First-principles data

[v2-sregTM] ZnNiPtAg (#119), on the lattice of MgPtNiZn: theoretical bandgap = 0.0 eV
[AM05+SOC] CaMg2H6 (P4/mmm), on the lattice of SrMg2H6: theoretical bandgap = 2.3 eV
[HSE06 hybrid DFT] Ni₂VZrGe₄ (#99), on the lattice of ZrTiNi2Ge4: theoretical bandgap = 0.0 eV
[HSE06 hybrid DFT] WNb₅C₃ (#156): theoretical bandgap = 0.0 eV
[r2SCAN+D3(BJ)] PtZr₂S₃Se₃ (#156): theoretical bandgap = 0.5 eV
[HSE06 hybrid DFT] VLuO₄ (#13): theoretical bandgap = 3.3 eV [experiment: VLuO4 (I41/amd): band gap = 3.8 eV (single crystal)]
[DD-r2SCANH] Al₂GaInN₄ (#82), +3% biaxial strain in the (001) plane, other dimensions held: theoretical bandgap = 3.3 eV
[HSE06 hybrid DFT] Sc4In3N7 (R3m): theoretical bandgap = 1.9 eV
[DFT-LDA] SnMnTl₂Se₄ (#121), on the lattice of Tl2MnSnTe4: theoretical bandgap = 0.5 eV
[HSE06 hybrid DFT] AuRb₂Cs₂IBr₂ (#65): theoretical bandgap = 4.0 eV
[HISS] CaCuP (P63/mmc) (remark: doubtful): theoretical bandgap = 0.9 eV [experiment: CaCuP (hexagonal, planar Cu-P sheets, P63/mmc): optical gap = 2.5 eV (film, optical transmission and reflection)]
[HSE06 hybrid DFT] ordered Rb₀.₆Li₀.₄I (#44), on the lattice of Cs3Li2I5: theoretical bandgap = 4.3 eV
[HSE06 hybrid DFT] Rh₂Ba₂Si₃Ge₃ (#5): theoretical bandgap = 0.0 eV
[HSE06 hybrid DFT] ZrSi₃C₄ (#115): theoretical bandgap = 1.3 eV
[rSCAN] In₂SnGeN₄ (#121): theoretical bandgap = 0.0 eV
[PBEsol+SOC] Fr₆Te₂SeS (#143): theoretical bandgap = 1.2 eV
[HSE06 hybrid DFT] MgO (P42/mnm): theoretical bandgap = 5.1 eV [experiment: MgO (Fm-3m): band gap = 7.6 eV]
[r2SCAN+D3(BJ)] GeSnS₂Se₂ (#8): theoretical bandgap = 0.7 eV
[rVV10] ZnPbSSe (#186), at 1 GPa: theoretical bandgap = 0.5 eV
[HSE06+D3] BiSbTe₂Br₂ (#6), on the lattice of BiSbTe2I2: theoretical bandgap = 1.6 eV
[r2SCAN meta-GGA] ordered K₀.₅Na₁.₅Te (#115): theoretical bandgap = 2.6 eV
[DFT (PBEsol)] RhMoHfTa (#99), on the lattice of TaNbMoRh: theoretical bandgap = 0.0 eV
[Hartree-Fock] CaTiF6 (Fm-3m), +2% uniaxial strain along [110]: theoretical bandgap = 18.0 eV
[rVV10] MoTiW₂Se₈ (#25), +0.75% shear strain between [010] and [100]: theoretical bandgap = 0.0 eV
[HSE06 hybrid DFT] InIr (#221): theoretical bandgap = 0.0 eV
[MS2] SrFe2P2 (I4/mmm): theoretical bandgap = 0.0 eV [experiment: band gap = 0 eV (a metal, no gap)]
[DD-r2SCANH] LuBa₂AsO₆ (#225): theoretical bandgap = 5.8 eV
[evGW0@r2SCAN] Ag2HgGeTe2S2 (C2): theoretical bandgap = 0.7 eV
[HSE06 hybrid DFT] Sr₃SSe₂ (#71): theoretical bandgap = 3.2 eV
[vdW-DF3-opt2] Cs₂H₂FBr₃ (#42): theoretical bandgap = 3.8 eV
[DD-RSH-CAM] Ba2TlInBr5Cl (P1): theoretical bandgap = 5.4 eV
[DFT (PBEsol)] Rh₃RuMo₂Si₂ (#107), -2.4% uniaxial strain along [110]: theoretical bandgap = 0.0 eV